DFT results

## Na6CSe (Pmmm, no. 47), in the Na6CS lattice
PBE+D3 results
density of states N(E) averaged over approximately E_F ± 0.2 eV: 0.284 states/eV per atom

## Na2FBr (Pmmn, no. 59), -0.8% (100) biaxial strain
DFT-PBE results
volume per atom: 20 Å³ per atom

## marcasite-type RuAs2 (Pnnm), +0.75% uniaxial strain along [010]
DFT-PBE results
electron effective mass: 0.74 m0

## YSc4AlN6 (P4mm, no. 99), -2% (001) biaxial strain
DFT-PBEsol results
remark: doubtful: the average over energy may be far from the value at the Fermi level itself, and can even change the other way
density of states N(E) averaged over approximately E_F ± 0.4 eV: 0.034 states/eV per atom

## ordered Cd0.5Zn0.5S0.125Te0.875 (Cm, no. 8), +2% (100) biaxial strain
DFT-PBE results
cell parameter a: 19.14 Å
cell parameter along the b axis: 4.543 Å
lattice constant c: 15.20 Å
mass per unit volume: 5.308 g/cm³
average nearest-neighbor distance ⟨d_NN⟩: 2.673 Å
shortest bond length from Zn to its first coordination sphere: 2.402 Å

## Sn3C5 (P-43m, no. 215)
DFT-PBE results
lowest zone-centre optic mode frequency (negative when imaginary): 141.9 1/cm

## CrTa (Cmmm, no. 65)
DFT-PBEsol results
compression modulus: 232 GPa

## roquesite (CuInS2), +1% (001) biaxial strain
DFT-PBE results
calculated band gap E_g: 0.0 eV
experiment: unstrained CuInS2 (chalcopyrite, I-42d): band gap = 1.5 eV (298 K)

## ZrTi3Si4 (P21/m)
DFT-PBEsol results
remark: doubtful: the average over energy may be far from the value at the Fermi level itself, and can even change the other way
density of states N(E) averaged over approximately E_F ± 0.4 eV: 0.386 states/eV per atom

## ZrSi5N8 (Pm), +1.5% biaxial strain in the (010) plane
DFT-PBE results
volume per atom: 12 Å³ per atom

## MnRhNiSn (F-43m, no. 216)
SevenNet-0 (machine-learned potential) results
volume per atom: 15 Å³ per atom

## Nb2W2Mo (C2/m, no. 12)
rSCAN results
density of states N(E) averaged over approximately E_F ± 0.2 eV: 0.486 states/eV per atom

## Ti4AlGeC2 (P-6m2, no. 187)
DFT-PBE results
formation enthalpy: -0.8 eV per atom

## brucite-type H2FeO2
rev-vdW-DF2 results
mass per unit volume: 3.720 g/cm³
average nearest-neighbor distance ⟨d_NN⟩: 1.209 Å
cell parameter a: 3.167 Å
lattice constant c: 4.619 Å
average Fe-site bond length (6 nearest neighbors): 2.130 Å
experiment: density = 3.4 g/cm³ (C6 type), a = 3.24 Å (brucite type)

## monoclinic KO3Cl
DFT-PBEsol results
cell parameter a: 4.626 Å
cell parameter along the b axis: 5.597 Å
lattice constant c: 7.047 Å
mass per unit volume: 2.360 g/cm³
average nearest-neighbor distance ⟨d_NN⟩: 1.757 Å
conventional unit-cell parameter β: 109.0 degrees
experiment: a = 4.657, b = 5.591, c = 7.099 Å (single crystal, single-crystal X-ray diffraction, on the paper's own axes), density = 2.34 g/cm³ (monoclinic)

## ordered ZrPCl0.5Br0.5, sheet
HSE06@PBE results
remark: doubtful
valence band maximum below the vacuum level: 4.2 eV

## HfZr2NbO8 (Pmm2, no. 25), +1.2% (001) biaxial strain
DFT-PBE results
cell parameter a: 3.643 Å
cell parameter along the b axis: 3.643 Å
lattice constant c: 10.37 Å
mass per unit volume: 7.017 g/cm³
average nearest-neighbor distance ⟨d_NN⟩: 2.077 Å
shortest bond length from O to its first coordination sphere: 2.058 Å

## Ca2SrP2O8 (R-3m, no. 166), uniaxial strain ε = +3.6% along [0001]
DFT-r2SCAN results
strain energy per atom: 7.879 meV per atom
axial stress under uniaxial loading (tensile positive): 6.023 GPa

## Cs2Pb2Br3I3 (Pmmm)
SCAN results
remark: doubtful: it includes the strain energy of another functional's geometry
formation enthalpy: -1.4 eV per atom

## TaW2N3 (P-62c, no. 190), +2.4% (0001) biaxial strain
DFT-PBE results
cell parameter a: 5.143 Å
lattice constant c: 5.697 Å
mass per unit volume: 15.03 g/cm³
average nearest-neighbor distance ⟨d_NN⟩: 2.228 Å
shortest bond length from Ta to its first coordination sphere: 2.229 Å
maximum distance from Ta to its first-shell neighbors: 2.229 Å

## Pb2TiSnO6 (Fm-3m), +3% uniaxial strain along [001]
DFT-PBE results
volume per atom: 13 Å³ per atom

## LaPt2Si2 (P4/nmm, no. 129)
DFT-PBE results
volume per atom: 19 Å³ per atom

## MgAlPO5 (P2_1/c, no. 14)
DFT-PBEsol results
lowest zone-centre optic mode frequency (negative when imaginary): 81.47 1/cm

## TaVSe5 (I4mm, no. 107)
PET-OMAD-S (machine-learned potential) results
remark: without LO-TO splitting
highest-frequency Γ mode without LO–TO splitting: 309 1/cm

## CoFeGa4O8 (F-43m, no. 216), at 9 GPa
DFT-PBEsol results
magnetic moment per atom: 0.5 Bohr magnetons per atom

## InGa3Al2N6 (P3m1, no. 156)
PET-MAD-S 1.6 (machine-learned potential) results
volume per atom: 12 Å³ per atom

## ordered Mg0.25Zn0.75O (P3m1, no. 156)
PBEsol+D3 results
remark: doubtful: it includes the strain energy of another functional's geometry
formation enthalpy: -1.8 eV per atom

## NbRu (P4/mmm, no. 123), uniaxial strain ε = -1% along [110]
DFT-PBEsol results
cell parameter a: 3.022 Å
lattice constant c: 3.377 Å
mass per unit volume: 10.45 g/cm³
average nearest-neighbor distance ⟨d_NN⟩: 2.711 Å
shortest bond length from Ru to its first coordination sphere: 2.711 Å
maximum distance from Ru to its first-shell neighbors: 3.377 Å
experiment: unstrained NbRu (P4/mmm): a = 3.053, c = 3.408 Å (diffraction)

## monoclinic WO3 (P2_1/c, no. 14), (001)-plane biaxial strain: +4.5%, cell clamped out of plane
DFT-PBE results
calculated direct band gap: 1.696 eV
experiment: unstrained WO3 (P21/c): smallest direct gap = 3.5 eV (direct optical gap, photoelectrochemical)

## ordered Ga0.875Al0.125N (Cm, no. 8), uniaxial strain ε = -0.5% along [010]
DFT-PBE results
cell parameter a: 10.45 Å
cell parameter along the b axis: 6.381 Å
lattice constant c: 5.563 Å
mass per unit volume: 5.616 g/cm³
average nearest-neighbor distance ⟨d_NN⟩: 1.944 Å
shortest bond length from N to its first coordination sphere: 1.906 Å

## ScV2N2Br (P-6m2, no. 187)
PET-OMat-S (machine-learned potential) results
formation enthalpy: -1.0 eV per atom

## β-Si3N4, +2% (11-20) biaxial strain
DFT-PBEsol results
remark: doubtful
strain energy per atom: 11.84 meV per atom